Simulation summary

[r2SCAN] CsSr2Nb3O10 [P4/mmm], neutral Sr vacancy, 32-atom cell: largest spin moment on one atom = 0.332 μB
[r2SCAN] Mg2VO3 [No. 12], Mg_V⁰, 48-atom cell: largest spin moment on one atom = 2.474 μB
[optB88-vdW] MnAt2 [No. 12]: largest spin moment on one atom = 4.270 μB
[r2SCAN+rVV10] Pb2TaRuO6 [No. 148], (11-20) surface, 8.5 Å film: largest spin moment on one atom = 0.692 μB
[PBEsol+U] K3CrO8 [No. 121]: largest spin moment on one atom = 1.372 μB
[PBEsol] K4IrO4 [No. 12], N_O, 1 in 16 (remark: doubtful: two programs disagree under PBEsol): largest spin moment on one atom = 1.273 μB
[r2SCAN] AgCuF6 [No. 148], (11-20) surface, 5.2 Å film: largest spin moment on one atom = 0.000 μB
[HSE06] double perovskite Sc2MnNiO6, (010) surface, 8.0 Å film (remark: not the ground state): largest spin moment on one atom = 2.748 μB
[PBEsol] Sc5RhIn4 [No. 123], (110) surface, 8.9 Å film: largest spin moment on one atom = 0.001 μB
[r2SCAN] Rb2Co2NiS4 [Fmmm], (110) surface, 4.9 Å film: largest spin moment on one atom = 1.867 μB
[HSE06] UNCl [P4/nmm]: largest spin moment on one atom = 1.575 μB
[optPBE-vdW] Na4FeO3 [No. 9]: largest spin moment on one atom = 3.312 μB
[PBEsol+U] CaCoAsO4F [No. 15]: largest spin moment on one atom = 2.751 μB
[r2SCAN] SrWO4 (strontium tungstate) [No. 15], Lu_Sr, 1 in 4 (remark: doubtful: differences from other cells or methods may come from unequal k-meshes, smearings or other settings): largest spin moment on one atom = 0.370 μB
[HSE06] NiTaO4 [No. 109], (100) surface, 9.8 Å film (remark: doubtful: two programs disagree under PBEsol): largest spin moment on one atom = 1.712 μB
[PBEsol] NiAl2O4 [Fd-3m]: largest spin moment on one atom = 1.531 μB, Poisson's ratio (Hill average) = 0.380
[Hartree-Fock] Cs4RuO4 [No. 87] (remark: not the ground state): largest spin moment on one atom = 1.471 μB
[PBEsol] Sc2VPt9 [No. 123] (remark: doubtful): largest spin moment on one atom = 0.679 μB
[PBEsol] Zn2SiO4 [I-42d], Mo substituting for Zn, 1 in 16 (remark: doubtful: two programs disagree under PBEsol): largest spin moment on one atom = 2.164 μB
[HISS] LiBa2RuO6 [Fm-3m], (110) surface, 11.3 Å film: largest spin moment on one atom = 0.557 μB
[PBEsol] CuMnBiSe3 [No. 11], (001) surface, 16.5 Å film (remark: not the ground state): largest spin moment on one atom = 4.223 μB
[PBEsol] MgCu2SiS4 [Pmn21], Hf substituting for Cu, 1 in 8 (remark: doubtful: differences from other cells or methods may come from unequal k-meshes, smearings or other settings): largest spin moment on one atom = 0.285 μB
[vdW-DF] monoclinic ferric arsenate (remark: not the ground state): largest spin moment on one atom = 4.020 μB; vs lab value: ordered moment = 4.01 μB (for Fe, 4.2 K, time-of-flight neutron powder diffraction)
[HSE06] MnTiO3 [Pnma], (100) surface, 10.6 Å film (remark: not the ground state): largest spin moment on one atom = 4.561 μB
[r2SCAN] TaVPt6 [No. 123], Ta_Pt⁰ (next to 8 Pt and 4 V), 32-atom cell: largest spin moment on one atom = 2.158 μB
[SCAN] G-phase MnAl12, Cr_Al, 1 in 24: largest spin moment on one atom = 3.372 μB
[HISS] U2SiGeO8 [I-4]: largest spin moment on one atom = 1.716 μB
[PBEsol] CuSO4 (copper sulfate) [No. 112], (101) surface, 3.9 Å film: largest spin moment on one atom = 0.553 μB
[PBEsol] T′-lanthanum cuprate [No. 139], Mo_La, 1 in 10 (remark: doubtful: the result may have an error that comes from the set-up or the analysis): largest spin moment on one atom = 0.415 μB
[HSE12s] CsNi2F6 [No. 141], V_Cs⁰, 36-atom cell (remark: doubtful: the cells may be in different spin or electronic states, so their differences needn't come from the stated change): largest spin moment on one atom = 1.702 μB
[DD-r2SCANH] K2PbO2 (potassium plumbite) [No. 2], F_O (site 1 of 4), 1 in 16 (remark: doubtful: the result may have an error that comes from the set-up or the analysis): largest spin moment on one atom = 0.082 μB
[M06-SX] Mg3Cd3S5Te [No. 8], P_S (site 3 of 5), 1 in 15: largest spin moment on one atom = 0.289 μB